DFT results

DFT (LDA) run on Rb2ZrI6 (space group Fm-3m) (remark: doubtful) finished: CBM effective mass = 0.60 mₑ
DFT-PBEsol run on Zn2Sc4SeS (space group C2/m), 2/2 SL finished: formation energy from the elements = -1.09 eV/atom
r2SCAN-L run on HfAg (space group P4/nmm) finished: D(E) averaged from about 0.4 eV below to about 0.4 eV above E_F = 0.509 states/eV per atom
DFT-PBEsol run on MoV2Ti (space group Immm) finished: V/N = 14.3 A^3/atom
BEEF-vdW run on Ir2ScGe (space group I4/mmm) finished: D(E) averaged from about 0.4 eV below to about 0.4 eV above E_F = 0.253 states/eV per atom
PET-OMat-S (machine-learned potential) run on AlFe3SiGe (space group P4/mmm), 1/1 SL finished: bulk modulus B = 196 GPa
HSEsol run on Ba8PbGeP2 (space group P4/mmm), 1 + 1 superlattice finished: D(E) averaged from about 0.4 eV below to about 0.4 eV above E_F = 0.467 states/eV per atom
hybrid DFT (HSE06) run on RhNiTa2 (space group Pmm2), 3/3 SL finished: theoretical bandgap energy = 0.00 eV
BEEF-vdW run on Rh5Mn (space group Cmmm) finished: D(E) averaged from about 0.4 eV below to about 0.4 eV above E_F = 1.208 states/eV per atom, spin polarization near the Fermi level = 25.73 %, largest single-site spin moment (m_max) = 2.883 μB
DFT-PBEsol run on MnMoIr6 (space group P-3m1), 2 + 2 superlattice finished: D(E) averaged from about 0.4 eV below to about 0.4 eV above E_F = 0.811 states/eV per atom, spin polarization near the Fermi level = 38.03 %, largest single-site spin moment (m_max) = 2.516 μB
PET-OMat-S (machine-learned potential) run on Ni2SrGe (space group R-3m) finished: Hill-averaged shear modulus G_H = 30.31 GPa, VRH-averaged elastic modulus E = 79.32 GPa, c11 = 167.9 GPa, c12 = 77.17 GPa, c13 = 20.49 GPa, c33 = 95.86 GPa
rSCAN run on VRuNiPt (space group Pmmm) (remark: doubtful: it includes the strain energy of another functional's geometry) finished: formation energy from the elements = -0.32 eV/atom
DFT (r2SCAN) run on Hf2Zr2FeCoNi2 (space group Amm2), 2 + 2 superlattice finished: D(E) averaged from about 0.4 eV below to about 0.4 eV above E_F = 0.798 states/eV per atom
DFT (r2SCAN) run on PdRhLaSbAs (space group P4/nmm) finished: formation energy from the elements = -1.08 eV/atom
SCAN run on Sr2OTe (space group P4/nmm) finished: CBM effective mass = 0.36 mₑ
PET-OMat-S (machine-learned potential) run on Pb2Tl2KCs (space group P4mm) finished: V/N = 41.0 A^3/atom
DFT-PBEsol run on Ga3Al3Pt2Co4 (space group Pmmm), 2/2 SL finished: D(E) averaged from about 0.4 eV below to about 0.4 eV above E_F = 0.417 states/eV per atom
DFT-PBEsol run on Zn4EuBaSi3Ge (space group Cm), 2/2 SL finished: V/N = 18.9 A^3/atom
SCAN run on Al3SbTe2 (space group I4/mmm) finished: theoretical bandgap energy = 0.00 eV
RPA@r2SCAN run on AlAuPt (space group Cmmm), 1/1 SL finished: formation energy from the elements = -0.58 eV/atom
r2SCAN-L run on CdY3N (space group P4/mmm) (remark: doubtful: it includes the strain energy of another functional's geometry) finished: formation energy from the elements = -0.79 eV/atom
SCAN run on NiNb (space group P4/mmm) (remark: doubtful: it includes the strain energy of another functional's geometry) finished: formation energy from the elements = -0.16 eV/atom [experiment: NiNb (phase not stated): formation enthalpy -45.2 kJ/mol]
MS-PBEl run on CuRbC2 (space group P4_2/mmc) finished: CBM effective mass = 0.48 mₑ
DFT (LDA) run on Ag2TiHf (space group Pmm2), 3/3 SL finished: D(E) averaged from about 0.4 eV below to about 0.4 eV above E_F = 0.600 states/eV per atom
hybrid DFT (HSE06) run on Sn2AuPdCu2 (space group P4/nmm), 2/2 SL finished: D(E) averaged from about 0.4 eV below to about 0.4 eV above E_F = 0.272 states/eV per atom
DFT (r2SCAN) run on rock salt cadmium(II) sulfide (space group Fm-3m) finished: V/N = 20.3 A^3/atom [experiment: CdS (F-43m): volume 24.81 Å³/atom (diffraction)]
PET-OMat-S (machine-learned potential) run on rock salt scandium(III) nitride finished: isotropic aggregate V_P = 9.698 km/s, transverse acoustic velocity v_T in polycrystalline form = 5.993 km/s, Debye temperature from elastic constants = 871.1 K [experiment: Debye temperature 721 K]
DFT-PBEsol run on TiNiPt2AlGa (space group Pmm2), 1 + 1 superlattice finished: formation energy from the elements = -0.68 eV/atom
DFT (r2SCAN) run on NiCoVSi3 (space group R3m) finished: V/N = 13.0 A^3/atom
DFT-PBEsol run on Ba2Sr2SbBiO (space group I4mm), 1 + 1 superlattice finished: V/N = 33.7 A^3/atom
DFT-PBEsol run on Li4SiGeTe6 (space group Pmm2), 1/1 SL finished: theoretical bandgap energy = 0.00 eV
DFT (r2SCAN) run on FeNb2 (space group I4/mmm) finished: c13 = 136.2 GPa, c33 = 236.1 GPa, c44 = 66.02 GPa, highest Γ-point phonon frequency of the simulation cell = 237.4 cm⁻¹, largest single-site spin moment (m_max) = 2.085 μB, orbital part of the moment on the most strongly magnetic element = 0.040 μB